Simulation summary

We ran HSE06 on a S atom occupying an O lattice site (4-fold site) in TiTa3O6 [No. 148] (site fraction 1/24) and found that its computed widest gap near the Fermi level is 1.148 eV and its computed gap between filled and empty levels is 1.148 eV. We ran vdW-DF-C09 on a Tl atom occupying a Hg lattice site in Rb6HgS4 [No. 186] (site fraction 1/4) (remark: doubtful: the moment doesn't fit the electron count, so bands are partly filled on this k-mesh) and found that its computed widest gap near the Fermi level is 1.083 eV and its computed gap between filled and empty levels is 0.000 eV. When Sb substituting for S (site 2 of 2) in ScIn3S6 [R3] (1 in 18) is calculated with vdW-DF-cx, the computed widest gap near the Fermi level is 0.363 eV and the computed gap between filled and empty levels is 0.000 eV. We ran HSE06+D3(BJ) on a neutral Se vacancy (site 4 of 5) in ZrSn4Se10 [P-3m1] (45-atom cell) and found that its computed widest gap near the Fermi level is 0.914 eV and its computed gap between filled and empty levels is 0.914 eV. When an In atom occupying a Ti lattice site in TiSi5C6 [No. 146] (site fraction 1/4) is calculated with TASK, the computed widest gap near the Fermi level is 1.947 eV and the computed gap between filled and empty levels is 0.177 eV. We ran HSE06 on Cu2HgSiSe4 [Pmn21] and found that its computed widest gap near the Fermi level is 1.068 eV and its computed gap between filled and empty levels is 1.068 eV. We ran HSE12s on a neutral Sc-site vacancy in ScInGa2N4 [No. 166] (32 atoms per supercell) and found that its computed widest gap near the Fermi level is 1.780 eV, its computed gap between filled and empty levels is 0.000 eV, its net spin moment of the cell is 2.995 μB and its largest spin moment on one atom is 0.249 μB. We ran PBEsol on a Si atom occupying a Sb lattice site in Y3SbO7 [No. 63] (site fraction 1/4) and found that its computed widest gap near the Fermi level is 3.119 eV and its computed gap between filled and empty levels is 0.110 eV. When Hg substituting for Ga (site 1 of 2) in In3Ga2Al3P8 [Cm] (1 in 4) is calculated with HSE06 (remark: doubtful: a missing or small moment may come from starting with too little spin, or none), the computed widest gap near the Fermi level is 1.694 eV, the computed gap between filled and empty levels is 0.000 eV, the net spin moment of the cell is 0.000 μB and the largest spin moment on one atom is 0.000 μB. We ran CAM-B3LYP on Ca3Al2O6 [No. 139] and found that its computed widest gap near the Fermi level is 7.526 eV and its computed gap between filled and empty levels is 7.526 eV. When Li2PbGeSe4 [I-42m] is calculated with LDA, the computed widest gap near the Fermi level is 1.349 eV and the computed gap between filled and empty levels is 1.349 eV. We ran B1WC on neutral antisite P on the As sublattice in Rb2AsP2 [No. 69] (50 atoms per supercell) and found that its computed widest gap near the Fermi level is 1.459 eV and its computed gap between filled and empty levels is 1.459 eV. We ran HSE06 on an I atom occupying a Se lattice site (next to 3 Cr and 1 Cu) in CuCr4AlSe8 [No. 216] (doped with 6.25% iodine) and found that its computed widest gap near the Fermi level is 0.683 eV, its computed gap between filled and empty levels is 0.000 eV, its net spin moment of the cell is 25 μB and its largest spin moment on one atom is 3.400 μB. When a neutral K vacancy in CsKO2 [C2/c] (32-atom cell) is calculated with PBEsol (remark: doubtful: the cell's symmetry or starting geometry may have kept it from a lower structure), the computed widest gap near the Fermi level is 2.117 eV and the computed gap between filled and empty levels is 0.024 eV. When a neutral He interstitial in Yb2RuH6 [Fm-3m] (36-atom cell) is calculated with HSE06 (remark: 4f levels left out), the computed widest gap near the Fermi level is 4.009 eV and the computed gap between filled and empty levels is 4.009 eV. We ran HSE06 on a Sb atom occupying a S lattice site in 3R beta-CuCNS [No. 160] (site fraction 1/8) and found that its computed widest gap near the Fermi level is 2.414 eV and its computed gap between filled and empty levels is 0.000 eV. Measurements on undoped CuCNS (beta, hexagonal (rhombohedral), R3m) find a band gap of 3.6 eV (powder, UV-visible absorption).